Q: What does DFT-PBEsol give for Al3Ta (space group P4/mmm)?
A: The average volume per atom is 16 Å³ per atom.
Measurements on Al3Ta (I4/mmm) find a volume of 15.75 Å³/atom (293 K, diffraction).

Task: estimate the DFT-PBEsol result for WHfCN (space group P3m1) (keeping the NbWCN lattice).
Answer: mean nearest-neighbour distance 2.173 angstrom and average of the 6 shortest interatomic distances from the Hf site 2.275 angstrom

Task: estimate the DFT (LDA) result for Co2LaB2 (space group I4/mmm) (ε_[001] = +3%, uniaxial).
Answer: calculated bandgap 0.0 eV
Measurements on unstrained Co2LaB2 (I4/mmm) find a band gap of 0 eV (metallic, no gap).

Task: estimate the DFT-PBEsol result for zinc-blende CdS (space group F-43m) (+1% biaxial strain in the (111) plane).
Answer: average volume per atom 25 Å³ per atom
As measured, unstrained CdS (F-43m) has a volume of 24.81 Å³/atom (diffraction).

Task: estimate the DFT-PBEsol result for ZnSiN2 (space group R-3m).
Answer: CBM effective mass 0.43 m₀

Task: estimate the rSCAN result for NaCl.
Answer: calculated lowest direct bandgap 5.873 eV
Measurements on NaCl (Fm-3m) find a band gap of 8.5 eV (NaCl structure, approximate value).

Q: What does DFT-r2SCAN give for tetragonal TiPbO3 ((001) biaxial strain, ε = +1%) (remark: doubtful)?
A: The CBM effective mass is 0.85 m₀.

Task: estimate the GFN1-xTB (tight binding) result for B4P3N (space group Cm).
Answer: hardness (Vickers, empirical estimate) 20.89 GPa, aggregate compressional wave velocity VP 11.15 km s⁻¹, speed of sound (shear waves, polycrystal) 6.805 km s⁻¹ and Debye temperature (elastic) 1024 K

Task: estimate the DFT-PBEsol result for HfSiC2 (space group P3m1).
Answer: C33 235.5 GPa, C44 43.70 GPa, Poisson's ratio (Voigt–Reuss–Hill average) 0.340, aggregate compressional wave velocity VP 5.858 km s⁻¹, speed of sound (shear waves, polycrystal) 2.888 km s⁻¹ and Debye temperature (elastic) 410.1 K

Q: What does GFN1-xTB (tight binding) give for TiS (space group P4/nmm) (keeping the ZrS lattice) (remark: doubtful)?
A: The speed of sound (shear waves, polycrystal) is 2.487 km s⁻¹ and the Debye temperature (elastic) is 304.3 K.

Q: What does DFT-PBEsol give for AlBP2 (space group R3m)?
A: The bulk modulus K is 108 GPa.

Q: What does DFT-PBE give for Cu?
A: The average volume per atom is 12 Å³ per atom.
Experimentally, it has a volume of 11.81 Å³/atom (diffraction).

Q: What does DFT-PBEsol give for L12 LuPt3?
A: The average volume per atom is 16 Å³ per atom.
Experimentally, LuPt3 (Pm-3m) has a volume of 16.33 Å³/atom (diffraction).

Q: What does DFT-PBE give for HfY2B6 (space group R-3m)?
A: The calculated bandgap is 0.0 eV.

Task: estimate the PET-OMAD-S (machine-learned potential) result for KAs4O6I (space group P6/mmm).
Answer: average volume per atom 19 Å³ per atom
Experiment gives it a volume of 18.35 Å³/atom (diffraction).

Q: What does DFT-PBEsol give for CdLiAs (space group F-43m) (keeping the LiZnAs lattice)?
A: The CBM effective mass is 0.05 m₀.